First-principles data

| Crystal | Space group | System | Functional | Remark | Result | experiment |
|---|---|---|---|---|---|---|
| trigonal C₂Ga₂Hf₃Zr | No. 156 | - | r²SCAN | - | density of electronic states g(E) within roughly 0.2 eV on either side of the Fermi level 0.281 states/eV per atom | - |
| trigonal C₂NNbTi₂ | No. 156 | keeping the HfTi₂C₂N lattice | HSE06 | - | density of electronic states g(E) within roughly 0.2 eV on either side of the Fermi level 0.255 states/eV per atom | - |
| orthorhombic AuCuRhSc | No. 47 | keeping the ScRhPtAu lattice | r²SCAN-L | - | density of electronic states g(E) within roughly 0.2 eV on either side of the Fermi level 0.203 states/eV per atom; mean Fermi speed 5.432 10⁵ m/s | - |
| Hf4AgCu | P4/mmm | - | HSE06 | - | density of electronic states g(E) within roughly 0.2 eV on either side of the Fermi level 0.374 states/eV per atom; G_VRH 58.41 GPa; aggregate Young's modulus Y (VRH) 150.0 GPa; stiffness matrix element C11 201.5 GPa; stiffness matrix element C12 64.47 GPa; stiffness matrix element C13 88.36 GPa | - |
| trigonal Cu₃PtRh₂ | No. 156 | - | MS2 | - | density of electronic states g(E) within roughly 0.2 eV on either side of the Fermi level 1.113 states/eV per atom | - |
| monoclinic B₃Ta | No. 12 | - | r²SCAN+rVV10 | - | density of electronic states g(E) within roughly 0.2 eV on either side of the Fermi level 0.156 states/eV per atom | - |
| orthorhombic Pt₃Sc₂Ta | No. 71 | - | AM05 | - | density of electronic states g(E) within roughly 0.2 eV on either side of the Fermi level 0.546 states/eV per atom | - |
| Hf2PtNi | Amm2 | - | r²SCAN+rVV10 | - | density of electronic states g(E) within roughly 0.2 eV on either side of the Fermi level 0.531 states/eV per atom; mean Fermi speed 3.861 10⁵ m/s | - |
| rhombohedral BaFeLa₂ | No. 160 | - | PBEsol | - | density of electronic states g(E) within roughly 0.2 eV on either side of the Fermi level 0.931 states/eV per atom; mean Fermi speed 2.392 10⁵ m/s | - |
| ScPtNiGa | P-6m2 | - | HISS | - | density of electronic states g(E) within roughly 0.2 eV on either side of the Fermi level 0.479 states/eV per atom | - |
| cubic LaPt₃ | No. 221 | keeping the LaSn₃ lattice | WC | - | density of electronic states g(E) within roughly 0.2 eV on either side of the Fermi level 0.929 states/eV per atom | - |
| L10 CoPt | P4/mmm | +1% uniaxial strain along [001] | LDA+SOC | - | density of electronic states g(E) within roughly 0.2 eV on either side of the Fermi level 1.240 states/eV per atom; largest local magnetic moment (spin contribution) 1.734 μ_B; maximum absolute local orbital moment 0.090 μ_B | CoPt (P4/mmm): ordered moment = 1.7 μB (for Co, on a powder) |
| tetragonal Au₂Sn₂Sr | No. 139 | keeping the SrAu₂Al₂ lattice | rev-vdW-DF2 | - | density of electronic states g(E) within roughly 0.2 eV on either side of the Fermi level 0.374 states/eV per atom | - |
| tetragonal CaPd₂Zr | No. 123 | - | LDA | doubtful | density of electronic states g(E) within roughly 0.2 eV on either side of the Fermi level 0.650 states/eV per atom; mean Fermi speed 4.276 10⁵ m/s | - |
| tetragonal Ni₂Si₂Zr | No. 139 | +1.5% uniaxial deformation along [001], cell otherwise fixed | HSE06 | - | density of electronic states g(E) within roughly 0.2 eV on either side of the Fermi level 0.375 states/eV per atom; strain energy E_s 2.681 meV per atom; uniaxial stress (tension positive) 4.133 GPa | - |
| tetragonal AlBaSc | No. 139 | - | HSE06 | doubtful: the average over energy may be far from the value at the Fermi level itself, and can even change the other way | density of electronic states g(E) within roughly 0.2 eV on either side of the Fermi level 0.346 states/eV per atom | - |